{"formula": "BiPO4", "sg": "P21/m", "xc": "r²SCAN+rVV10", "formation enthalpy [eV atom⁻¹]": -2.14, "measured": "BiPO4 (monoclinic, P21/c): formation enthalpy -2.026 eV/atom"}
{"formula": "As₂Cu₃K", "sg": "C2/m, no. 12", "xc": "r²SCAN+rVV10", "formation enthalpy [eV atom⁻¹]": -0.22}
{"formula": "Ag₂Al₂S₃Se", "sg": "C2, no. 5", "xc": "HSE06", "formation enthalpy [eV atom⁻¹]": -0.87}
{"formula": "wurtzite-derived beryllium silicon nitride", "xc": "r²SCAN+rVV10", "formation enthalpy [eV atom⁻¹]": -1.46}
{"formula": "thulium phosphate", "sg": "I4₁/amd, no. 141", "xc": "r²SCAN+rVV10", "formation enthalpy [eV atom⁻¹]": -3.41, "measured": "formation enthalpy -1965 kJ/mol (powder, 298.15 K, oxide-melt solution calorimetry)"}
{"formula": "AsFSrZn", "sg": "P4/nmm, no. 129", "xc": "HSE06", "formation enthalpy [eV atom⁻¹]": -2.03}
{"formula": "CdIn₅Y₆", "sg": "Immm, no. 71", "xc": "r²SCAN", "formation enthalpy [eV atom⁻¹]": -0.58}
{"formula": "Al₅As₃S₃", "sg": "Cm, no. 8", "xc": "HSEsol", "formation enthalpy [eV atom⁻¹]": -0.84}
{"formula": "MnNiO₄Ti", "sg": "P4₃22, no. 95", "xc": "r²SCAN+U", "formation enthalpy [eV atom⁻¹]": -2.38}
{"formula": "V5GaC2", "sg": "P63/mmc", "xc": "r²SCAN+rVV10", "formation enthalpy [eV atom⁻¹]": -0.46}
{"formula": "chalcopyrite AgAlS2", "sg": "I-42d", "xc": "r²SCAN", "formation enthalpy [eV atom⁻¹]": -0.92}
{"formula": "Ag₃SbTe₃", "sg": "R3c, no. 161", "xc": "r²SCAN+rVV10", "formation enthalpy [eV atom⁻¹]": -0.05}